Computed values

Task: estimate the r2SCAN result for BaSr2Te3 [Immm].
Answer: r²SCAN energy gap without spin-orbit interaction 2.04 eV

Task: estimate the r2SCAN result for monoclinic BaTe3O7 [P21/c].
Answer: r²SCAN energy gap without spin-orbit interaction 3.65 eV

Q: What does r2SCAN give for orthorhombic CsOCN (caesium cyanate) [Ima2]?
A: The r²SCAN energy gap without spin-orbit interaction is 5.09 eV.

Q: What does r2SCAN give for Ba2Y2O5 [C2/m]?
A: The r²SCAN energy gap without spin-orbit interaction is 3.34 eV.

Task: estimate the r2SCAN result for monoclinic ZrY2K2Se6 [C2/m].
Answer: r²SCAN energy gap without spin-orbit interaction 1.76 eV

Task: estimate the r2SCAN result for monoclinic C16H12BClN2 [P21].
Answer: r²SCAN energy gap without spin-orbit interaction 2.07 eV

Task: estimate the r2SCAN result for monoclinic UCa2K2Se6 [C2/m].
Answer: r²SCAN energy gap without spin-orbit interaction 0.98 eV

Task: estimate the r2SCAN result for orthorhombic HgK2Cl2F2 [Pbam].
Answer: r²SCAN energy gap without spin-orbit interaction 3.06 eV

Q: What does r2SCAN give for orthorhombic AgTiO(PO4) (silver titanyl phosphate) [Pna21]?
A: The r²SCAN energy gap without spin-orbit interaction is 2.79 eV.

Task: estimate the r2SCAN result for monoclinic Nb2Ba3S9 [P21/c].
Answer: r²SCAN energy gap without spin-orbit interaction 1.74 eV

Q: What does r2SCAN give for pyrargyrite silver orthothioantimonite?
A: The r²SCAN energy gap without spin-orbit interaction is 1.13 eV.
Experiment gives Ag3SbS3 (R3c) a band gap of 1.84 eV (pyrargyrite, powder, diffuse reflectance spectroscopy).

Q: What does r2SCAN give for orthorhombic NaCsP3 [Fmmm]?
A: The r²SCAN energy gap without spin-orbit interaction is 0.27 eV.

Q: What does r2SCAN give for hexagonal NaK2As [P63/mmc]?
A: The r²SCAN energy gap without spin-orbit interaction is 0.67 eV.

Task: estimate the r2SCAN result for triclinic Na2In2(HPO4)4·H2O [P-1].
Answer: r²SCAN energy gap without spin-orbit interaction 4.82 eV

Q: What does r2SCAN give for orthorhombic Zn3Cs2Se4 [Ibam]?
A: The r²SCAN energy gap without spin-orbit interaction is 2.95 eV.

Task: estimate the r2SCAN result for monoclinic RbCs5F6 [C2/m].
Answer: r²SCAN energy gap without spin-orbit interaction 6.15 eV